formula	space group	system	theory	remark	result	measured
SnSi3C2Ge2	Pm	-1.6% biaxial strain in the (010) plane	r2SCAN meta-GGA	-	density of states within about 0.2 eV of the Fermi level 0.029 states/eV per atom; energy relative to the unstrained cell 7.908 meV/atom; mean in-plane stress, positive in tension -4.788 GPa	-
Pb2ZrTiO6	P4/mmm	-	DFT (PBE)	-	calculated smallest direct gap 1.557 eV	-
Ti8LiO13	R-3	-	DFT (PBEsol)	-	volume 10.7 Å³/atom	-
InCuF4	R-3m	-	vdW-DF-cx	-	formation energy -1.98 eV/atom	-
Hf2LaNaO6	I-42m	-	DFT (PBE)	doubtful	electron effective mass 1.44 m_e	-
ordered Ge0.625Si0.375	P3m1	-	DFT (PBEsol)	-	lowest optical phonon at the zone centre (negative if imaginary) 50.08 cm⁻¹	-
RuAl2	P-3m1	-	DFT (PBEsol)	-	lowest optical phonon at the zone centre (negative if imaginary) 171.3 cm⁻¹	-
H4InNF4	I4/mcm	-	PBE0	-	calculated band gap 6.75 eV	-
HfNb3N4	Imm2	-	r2SCAN meta-GGA	-	volume 10.9 Å³/atom	-
CuSnO2	P4mm	-	LDA+U	-	density of states within about 0.2 eV of the Fermi level 0.434 states/eV per atom; mean Fermi velocity 3.338 10⁵ m/s	-
TaNbSb2	Imm2	-	PET-OMat-S (machine-learned potential)	-	formation energy -0.03 eV/atom	-
Ba6SiN2Te	P-6m2	-	DFT (PBE)	-	density 5.054 g/cm³; mean distance to the nearest neighbour 2.902 Å; lattice constant a 7.566 Å; lattice constant c 6.678 Å; mean distance from the Si site to its 12 nearest neighbours 3.901 Å	-
NaY2FeO6	R-3	+1.5% uniaxial strain along [0001]	DFT-LDA	-	magnetic moment 0.30 μB/atom	-
PbSc2ZrO6	I-42m	-	DFT (PBEsol)	-	hole mass (harmonic mean over directions) 1.355 m_e	-
WO3	P21/c	-	DFT (PBEsol)	-	volume 13.6 Å³/atom	WO3 (P4/nmm): volume 13.83 Å³/atom (diffraction)
V2Ta Laves phase	Fd-3m	-	DFT (PBE)	-	volume 15.1 Å³/atom	volume 15.29 Å³/atom (diffraction)
Al2EuSi2	P-3m1	-	DFT-LDA	-	magnetic moment 1.37 μB/atom	saturation moment per atom 1.4 μB (single crystal, in a saturating field, 2 K, SQUID magnetisation)
CrGaS2I2	Pmm2	-	HSEsol	-	calculated band gap 1.28 eV	-
AgMo3	P2/m	-	PET-OMAD-S (machine-learned potential)	-	volume 15.6 Å³/atom	-
Sc2InAl3Mg3O12	Cm	+0.5% biaxial strain in the (001) plane	DFT (PBEsol)	-	electron effective mass 0.40 m_e	-
Ba2FeTaO6 (barium iron tantalate)	P4/mmm	spins antiparallel between neighbouring (110) planes	DFT (PBE)	-	magnetic moment 0.00 μB/atom	-
Ni7Ca2B3	P6/mmm	-	DFT (PBE)	-	lattice constant a 5.052 Å; lattice constant c 12.81 Å	-
KCrO2F	P21/m	-	PBE+U	-	largest spin moment on one atom 2.180 μB	-
Ag2KAsO4	I-42m	under uniaxial strain of +3% in the [110] direction, other dimensions fixed	DFT (PBE)	-	calculated band gap 0.20 eV	-